r2SCAN+SOC run on Al2 Ga1 Mo3 Sb3 (space group Fmm2) finished: formation energy = -0.10 eV/atom
DFT-PBEsol run on Ni2SnPb7 (space group C2) finished: volume = 26.4 Å³/atom
DFT-HSE06 run on Cu3 Ga1 Ni1 Zr1 (space group R3m) finished: calculated band gap = 0.00 eV
MACE-MPA-0 (machine-learned potential) run on Cu4 S4 Zr1 (space group I-42m) (remark: without LO-TO splitting) finished: highest zone-center phonon = 409 cm-1
DFT-r2SCAN run on Al3 W1 (space group Pmm2) finished: volume = 15.2 Å³/atom
HSE12s run on rhombohedral Sb (space group R-3m) finished: lowest optical phonon at the zone centre (negative if imaginary) = 130.1 cm⁻¹
DFT-HSE06 run on In2 Ru3 Ta1 (space group P4/mmm) finished: density of states within about 0.2 eV of the Fermi level = 0.260 states/eV per atom
PET-MAD-S 1.6 (machine-learned potential) run on Cu3Ir (space group I4/mmm) finished: bulk modulus = 190 GPa
DFT-PBEsol run on Ge1 Hf2 O8 Ti1 (space group Cmmm) finished: calculated band gap = 1.64 eV
HSE06@PBE run on Cd1 Cl3 Na1 (space group Pm-3m) finished: calculated smallest direct gap = 4.016 eV
DFT-HSE06 run on Ge2 Mg1 Pt1 Sr1 (space group I-4m2), (001) biaxial strain, ε = +1.5% finished: calculated band gap = 0.00 eV
BEEF-vdW run on CuSeO3 (space group P-1), on the lattice of AgSeO3 (remark: doubtful: it relaxed to a cell whose proportions differ from the given one's by over 8%) finished: magnetic moment = 0.20 μB/atom [experiment: unstrained CuSeO3 (Pnma): saturation moment per atom = 0.14 μB (powder, magnetometry)]
DFT-r2SCAN run on Mg3 Se4 Sn1 (space group I-42m) finished: volume = 29.0 Å³/atom
PET-OMAD-S (machine-learned potential) run on Cd3 Hg2 Se2 Te3 (space group R3m) finished: bulk modulus = 43 GPa
HSE06+D3 run on F1 Ga1 S1 (space group R3m), under 8 GPa pressure finished: lattice constant a = 3.543 Å, lattice constant c = 13.73 Å, density = 4.031 g/cm³, mean distance to the nearest neighbour = 1.916 Å, change in volume = -14.60 %
PBEsol+SOC run on Eu2 O2 Se1 (space group P-3m1), ε_[11-20] = -2%, uniaxial finished: density of states within about 0.2 eV of the Fermi level = 1.791 states/eV per atom, largest spin moment on one atom = 6.059 μB, largest orbital moment on one atom, in size = 0.951 μB